Task: estimate the PET-OMat-S+D3(BJ) (machine-learned potential) result for monoclinic GaTe in C2/m.
Answer: mean atomic volume 29.8 Å3/atom
In the lab, GaTe (C2/m) shows a volume of 29.94 Å³/atom (diffraction).

Task: estimate the AM05+U result for Cu3VS3Se in R3m.
Answer: mean atomic volume 20.0 Å3/atom

Task: estimate the rev-vdW-DF2 result for Ti2Te3 in R-3m.
Answer: mean atomic volume 25.3 Å3/atom

Q: What does rVV10 give for TaN2F4 in P-1 (-1.5% uniaxial deformation along [001]) (remark: doubtful: a label or description may not fit the structure that was computed)?
A: The mean atomic volume is 16.6 Å3/atom.

Task: estimate the DFT-PBEsol result for LiCu3SSe in P3m1.
Answer: mean atomic volume 19.7 Å3/atom

Q: What does r2SCAN+rVV10 give for Ag3NO3Se in R3c?
A: The mean atomic volume is 14.5 Å3/atom.

Task: estimate the DFT-HSE06 result for TiRh3 in Pm-3m (+3% uniaxial strain along [111]).
Answer: mean atomic volume 14.0 Å3/atom
Experimentally, unstrained TiRh3 (Pm-3m) has a volume of 13.96 Å³/atom (diffraction).

Task: estimate the WC result for BaBi2ZrO6 in R-3 (1.5 GPa).
Answer: mean atomic volume 17.0 Å3/atom

Task: estimate the DFT-PBEsol result for TaWMo4 in C2/m.
Answer: mean atomic volume 15.7 Å3/atom

Q: What does MS-PBEl give for Nb2WMo in Cmm2?
A: The mean atomic volume is 16.6 Å3/atom.

Task: estimate the DFT-PBEsol result for Zr4SiGe7 in Cm.
Answer: mean atomic volume 17.6 Å3/atom

Task: estimate the r2SCAN+rVV10 result for MgAg2GeS4 in P-42m.
Answer: mean atomic volume 22.1 Å3/atom

Q: What does PET-OMAD-S (machine-learned potential) give for CaAl3 in Fm-3m?
A: The mean atomic volume is 19.7 Å3/atom.

Q: What does DFT-PBEsol give for ZnMg3S3Se in R3m ((11-20) plane strained biaxially by +1.5%)?
A: The mean atomic volume is 22.9 Å3/atom.

Task: estimate the DFT-PBEsol result for NbNiCu2 in Pmmn.
Answer: mean atomic volume 12.6 Å3/atom

Q: What does optB88-vdW give for CsNaPbF6 in P312?
A: The mean atomic volume is 21.8 Å3/atom.